DFT results

## RhF3(01-12) (R-3c) grown on AlInN2(010) (Pmc2_1) [wurtzite (10-10)]
r2SCAN+rVV10 results
interfacial work of separation: 1.60 J/m^2
closest atomic contact across the interface: 2.04 Å
interface dipole potential step ΔV: 2.72 eV

## 1L-PtS2/Nb(110) interface
r2SCAN+rVV10 with HSE06 band edges results
remark: the sheet didn't stay whole; this method failed a lab check: a barrier's change between two contacts, against spectra
n-type SBH: 1.99 eV
p-type SBH: 0.661 eV

## CuRhO2(01-12) (R-3m) grown on LiO(10-12) (P6_3/mmc)
r2SCAN+rVV10 with HSE06 band edges results
barrier height for holes going from CuRhO2 to LiO: 0.800 eV
barrier height for electrons going from LiO to CuRhO2: -1.27 eV

## P4/nmm BaHfN2(001) on I4mm Pb2ZrTiO6(110) [perovskite (100)]
r2SCAN+rVV10 results
interfacial work of separation: 3.00 J/m^2
closest atomic contact across the interface: 2.04 Å
interface dipole potential step ΔV: -2.69 eV

## monolayer CaI2 stacked on monolayer MoTe2
r2SCAN+rVV10 with HSE06 band edges results
barrier height for electrons going from MoTe2 to CaI2: 1.25 eV

## GaSb(110) (F-43m) grown on ZrO2(100) (P4_2/nmc)
r2SCAN+rVV10 with HSE06 band edges results
barrier height for holes going from GaSb to ZrO2: 3.88 eV
barrier height for electrons going from ZrO2 to GaSb: -1.20 eV

## AlPb on amorphous Al2O3
DFT (r2SCAN) results
remark: a learned potential made the glass; this method failed a lab check: effective work function on HfO₂
metal gate effective work function: 3.74 eV

## MgS0.875Se0.125/Zn0.5625Cd0.4375S on GaAs(001)
HSE06 with spin–orbit coupling results
barrier height for electrons going from MgS0.875Se0.125 to Zn0.5625Cd0.4375S: -0.906 eV
barrier height for holes going from MgS0.875Se0.125 to Zn0.5625Cd0.4375S: -0.732 eV
theoretical band gap of MgS0.875Se0.125: 4.23 eV
theoretical band gap of Zn0.5625Cd0.4375S: 2.60 eV

## WSi2(001) (I4/mmm) grown on BN(100) (F-43m)
r2SCAN+rVV10 results
remark: this method failed a lab check: work of separation
interfacial work of separation: 2.78 J/m^2

## I4/mmm Ba4Sb2O(001) on C2/c BiVO4(010)
r2SCAN+rVV10 with HSE06 band edges results
barrier height for holes going from Ba4Sb2O to BiVO4: 3.14 eV
barrier height for electrons going from BiVO4 to Ba4Sb2O: 0.957 eV

## Ag(110) (Fm-3m) grown on AlWO4(20-1) (C2/m)
r2SCAN+rVV10 results
remark: this method failed a lab check: work of separation
interfacial work of separation: 0.880 J/m^2

## AgScO2(0001) (R-3m) grown on LaAlO3(0001) (R-3c)
r2SCAN+rVV10 results
interfacial work of separation: 1.90 J/m^2
closest atomic contact across the interface: 2.13 Å
interface dipole potential step ΔV: -1.65 eV

## delta′-dititanium nitride
DFT (r2SCAN) results
area of the smallest interface cell matching the AlN(0001) substrate to within 2%: 201 Å²
in-plane strain for the best simple epitaxial match to (0001)-oriented AlN: 6.4 %

## PrB6(111) (Pm-3m) grown on Ni2In3(10-10) (P-3m1)
r2SCAN+rVV10 results
interfacial work of separation: 1.93 J/m^2
closest atomic contact across the interface: 2.01 Å
work function difference (PrB6 minus Ni2In3): -0.373 eV

## Cu2SnTe3(010) (Imm2)/YCuS2(001) (Pnma) interface
r2SCAN+rVV10 with HSE06 band edges results
remark: this method failed a lab check: a barrier's change between two metals on one substrate
n-type SBH: 1.11 eV
p-type SBH: 1.54 eV

## P6/mmm AlB2(0001) on P3121 BeF2(10-10)
r2SCAN+rVV10 with HSE06 band edges results
remark: this method failed a lab check: a barrier's change between two metals on one substrate
n-type SBH: 3.11 eV
p-type SBH: 7.95 eV

## ε-FeSi-type nickel monosilicide
DFT (r2SCAN) results
V/N: 11.1 Å³ per atom
expt.: NiSi (Pnma): volume 12.15 Å³/atom (diffraction)

## Nb2Se(100) (C2/m) grown on BaSnO3(110) (Pm-3m)
r2SCAN+rVV10 results
remark: this method failed a lab check: work of separation
interfacial work of separation: 2.04 J/m^2

## ScNiSb(110) (F-43m) grown on InP(110) (F-43m)
r2SCAN+rVV10 with HSE06 band edges results
barrier height for holes going from ScNiSb to InP: 1.45 eV
barrier height for electrons going from InP to ScNiSb: 0.424 eV

## Ca3PI3 (I4_132)
DFT (r2SCAN) results
r2SCAN high-frequency relative permittivity: 4.57

## PdSb2(100) (Pa-3) grown on CrN(100) (Fm-3m)
r2SCAN+rVV10 results
closest atomic contact across the interface: 2.74 Å
interface dipole potential step ΔV: 0.608 eV

## MoS2(0001) (R3m) grown on InP(110) (F-43m), coincidence cell 3
r2SCAN+rVV10 with HSE06 band edges results
barrier height for holes going from MoS2 to InP: -0.0707 eV
barrier height for electrons going from InP to MoS2: -0.0419 eV

## Nb3Au(100) (Pm-3n) grown on TiO2(112) (I4_1/amd)
r2SCAN+rVV10 results
remark: this method failed a lab check: work of separation
interfacial work of separation: 2.56 J/m^2

## Fm-3m Cu(111) on R-3 MnTiO3(0001)
r2SCAN+rVV10 with HSE06 band edges results
remark: this method failed a lab check: a barrier's change between two metals on one substrate
n-type SBH: 1.22 eV
p-type SBH: 2.14 eV

## F-43m CuBr(110) on Fm-3m ZrO2(110)
r2SCAN+rVV10 with HSE06 band edges results
barrier height for holes going from CuBr to ZrO2: 2.34 eV
barrier height for electrons going from ZrO2 to CuBr: -0.464 eV

## HoTl(100) (Pm-3m) grown on Co2FeAl(100) (Fm-3m)
r2SCAN+rVV10 results
interfacial work of separation: 3.80 J/m^2
closest atomic contact across the interface: 2.44 Å
work function difference (HoTl minus Co2FeAl): -0.768 eV

## BiTaO4(010) (Pnna) grown on SnO2(101) (P4_2/mnm)
r2SCAN+rVV10 with HSE06 band edges results
barrier height for holes going from BiTaO4 to SnO2: 0.347 eV
barrier height for electrons going from SnO2 to BiTaO4: 1.71 eV

## Ga0.0625Al0.9375As/In0.5Al0.5As0.375P0.625 heterojunction on In0.5Al0.5As0.375P0.625(001)
HSE06 with spin–orbit coupling results
barrier height for electrons going from Ga0.0625Al0.9375As to In0.5Al0.5As0.375P0.625: 0.0873 eV
barrier height for holes going from Ga0.0625Al0.9375As to In0.5Al0.5As0.375P0.625: 0.0755 eV
theoretical band gap of Ga0.0625Al0.9375As: 1.85 eV
theoretical band gap of In0.5Al0.5As0.375P0.625: 2.02 eV

## BeTe(110) (F-43m) grown on SrHfO3(010) (Pnma), coincidence cell 3
r2SCAN+rVV10 results
interfacial work of separation: 1.15 J/m^2
closest atomic contact across the interface: 1.51 Å
interface dipole potential step ΔV: 2.25 eV

## Cd2TeSe (P-4m2)
r2SCAN+rVV10 results
V/N: 31.4 Å³ per atom

## ZrSi2(001) (Cmcm)/BaAgP(11-20) (P6_3/mmc) interface, coincidence cell 4
r2SCAN+rVV10 with HSE06 band edges results
remark: this method failed a lab check: a barrier's change between two metals on one substrate
n-type SBH: 0.0915 eV
p-type SBH: 0.643 eV

## RbCl(100) (Fm-3m) grown on AgScSe2(10-10) (P-3m1)
r2SCAN+rVV10 results
interfacial work of separation: 0.268 J/m^2
closest atomic contact across the interface: 2.48 Å
interface dipole potential step ΔV: -1.34 eV